compound; space group; case; functional; remark; result; measured
CoAuSn4; P4/mmm, #123; -; r²SCAN; -; "lattice constant a 4.482 Å; lattice constant c 6.614 Å; density 9.134 g/cm³; mean distance to the nearest neighbour 2.733 Å; mean distance from Co to its 8 nearest neighbours 2.706 Å"; -
Ti2Pt3Pd3; P6_3/mmc, #194; neutral Ti-on-Pd antisite, 48-site supercell; r²SCAN+D3(BJ); -; density of states within about 0.4 eV of the Fermi level 0.438 states/eV per atom; -
(110)-oriented Rh2ZnB surface; Cmcm, #63; slab thickness = 13.9 Å; GGA-PBEsol; -; work function 4.36 eV; -
Ga6NP2As3; Pm, #6; Zn dopant on a Ga site (site 6 of 6), sublattice concentration 1/12; r²SCAN; -; "lattice constant a 6.614 Å; lattice constant b 3.809 Å; lattice constant c 9.363 Å; mean distance from the doped site to its 4 nearest neighbours 2.348 Å; change in volume per atom -0.481 %"; -
(100)-oriented LaMnFeSi2 surface; I-4m2, #119; slab thickness = 4.0 Å; GGA-PBEsol; -; net moment 0.78 μB/atom; -
(100)-oriented TaMoSi surface; Pnma, #62; slab thickness = 10.2 Å; GGA-PBEsol; -; surface energy 3.31 J/m2; -
Fr2NiHF3; Fmm2, #42; -; GGA-PBEsol; -; energy of mixing from Fr2NiH4 and Fr2NiF4 in the I4/mmm structure -28.02 meV/atom; -
Na3Sn2F6Cl; R-3c, #167; Ca dopant on a Na site (site 2 of 2), sublattice concentration 1/6; r²SCAN; -; calculated gap between filled and empty levels 0.000 eV; -
MgAl2Se2S2; C2; -; SCAN; doubtful: it includes the strain energy of another functional's geometry; energy of mixing from MgAl2Se4 and MgAl2S4 in the I-42m structure 2.558 meV/atom; -
Pd8AgGa2; C2/m, #12; -; r²SCAN-L; -; density of states within about 0.4 eV of the Fermi level 0.544 states/eV per atom; -
(101)-oriented Rb2TeCl6 surface; I4/m, #87; slab thickness = 11.8 Å; r²SCAN; -; ionization energy 6.30 eV; -
LaScO3; P2_1/m, #11; neutral vacancy on the La sublattice, 30-site supercell; HISS; doubtful; calculated widest gap near the Fermi level 2.902 eV; undoped LaScO3 (Pnma): band gap 6.0 eV (onset of optical conductivity)
WMn2; P6_3/mmc, #194; Co dopant on a Mn site (site 1 of 2), Co doping level: 4.17%; GGA-PBEsol; -; density of states within about 0.4 eV of the Fermi level 1.190 states/eV per atom; -
Sc2InGaN4; Pmmm, #47; As dopant on a N site (next to 2 Ga and 4 Sc), sublattice concentration 1/16; rMS-RPBEl; doubtful: it includes the strain energy of another functional's geometry; substitution energy 3.78 eV; -
Ti2TaIr; -; (110) film, ~9 Å thick, outermost Ir replaced by Co; GAM; -; density of states within about 0.2 eV of the Fermi level 0.965 states/eV per atom; -
Hf2NbCr2C5; R3m, #160; neutral Nb-on-Hf antisite (site 1 of 2), vs. pure elements, 40 atoms/cell; GGA-PBEsol; doubtful; defect formation energy 0.46 eV; -
MnCu5Ge2; Amm2, #38; -; GGA-PBEsol; not the ground state; volume 12.4 Å³/atom; -
ZrSiO4; I4_1/amd, #141; -; HLE17; -; "calculated widest gap near the Fermi level 4.889 eV; calculated gap between filled and empty levels 4.889 eV"; band gap 6.5 eV (body-centred tetragonal, approximate)
(001)-oriented KLiCu2Cl4 surface; I222, #23; slab thickness = 8.0 Å; r²SCAN; -; surface energy 0.13 J/m2; -
AsP5; Cm; -; r²SCAN+rVV10; -; mean electron mass 0.27 m_e; -
Sc5Sb4Bi; Immm, #71; -; optB88-vdW; doubtful: it includes the strain energy of another functional's geometry; energy of formation -0.95 eV/atom; -
ZnGa2S2Te2; P1, #1; -; BEEF-vdW; -; "calculated widest gap near the Fermi level 1.446 eV; calculated gap between filled and empty levels 1.446 eV"; -
(010)-oriented Hf3Se surface; Cmcm, #63; slab thickness = 10.2 Å; HSE06; -; density of states within about 0.2 eV of the Fermi level 0.684 states/eV per atom; -
ScHf3Al8; Cm, #8; Tl dopant on an Al site (site 2 of 4), sublattice concentration 1/24; r²SCAN+SOC; -; density of states within about 0.4 eV of the Fermi level 0.336 states/eV per atom; -